Calculated properties

We ran MACE-MPA-0 (machine-learned potential) on ScZnInO4 (space group R3m) and found that its bulk modulus is 135 GPa.

We ran LDA on Mn2PdAu (space group Fm-3m) (remark: not the ground state) and found that its lowest optical phonon at the zone centre (negative if imaginary) is 101.7 cm⁻¹.

We ran r2SCAN on Ba2SrTi3O9 (space group Cmmm) (+1.2% uniaxial strain along [100]) (remark: doubtful) and found that its hole mass (harmonic mean over directions) is 1.202 m_e.

We ran rev-vdW-DF2 on lithium iron arsenide (LiFeAs) (space group P4/nmm) (uniaxial strain ε = +0.5% along [001]) and found that its net moment is 0.09 μB per atom.

We ran rev-vdW-DF2 on L12 lanthanum tristannide (remark: doubtful: the k-mesh, or the interpolation on it, may be too coarse) and found that its density of states within about 0.2 eV of the Fermi level is 0.632 states/eV per atom and its mean Fermi velocity is 5.785 10⁵ m/s.

We ran r2SCAN+D3(BJ) on Al8Te2Se3S3 (space group Cm) ((100) in-plane biaxial strain of -0.75%) and found that its hole mass (harmonic mean over directions) is 0.400 m_e, its energy relative to the unstrained cell is 1.108 meV/atom and its mean in-plane stress, positive in tension is -0.918 GPa.

We ran PBE on ordered Sc0.75In0.25N (space group P-43m) ((111) in-plane biaxial strain of -0.5%) and found that its mean electron mass is 0.32 electron masses.

When Pt3In2 (space group P63/mmc) is calculated with PBEsol, the lattice constant a is 5.583 Å, the lattice constant c is 13.73 Å, the density is 14.61 g/cm³, the mean distance to the nearest neighbour is 2.743 Å, the shortest distance from In to its first shell of neighbours is 2.730 Å and the longest distance from In to its first shell of neighbours is 2.884 Å. In the lab, it shows a = 5.576, c = 13.692 Å (hexagonal Pt3Tl2 type, 300 K, x-ray powder diffraction).

We ran r2SCAN on Al3GaO6 (space group Cm) (-3% biaxial strain in the (010) plane) and found that its mean electron mass is 0.38 electron masses.

We ran TPSS on Si8C5Ge3 (space group Pm) (remark: doubtful: it includes the strain energy of another functional's geometry) and found that its energy of formation is 0.33 eV per atom.

When Li2CuTeS3I (space group Cm) is calculated with PBE, the volume is 24.3 Å³ per atom.

When CuInPCl (space group I212121) (-1% biaxial strain in the (001) plane) is calculated with PBE+D3(BJ), the calculated smallest direct gap is 0.350 eV.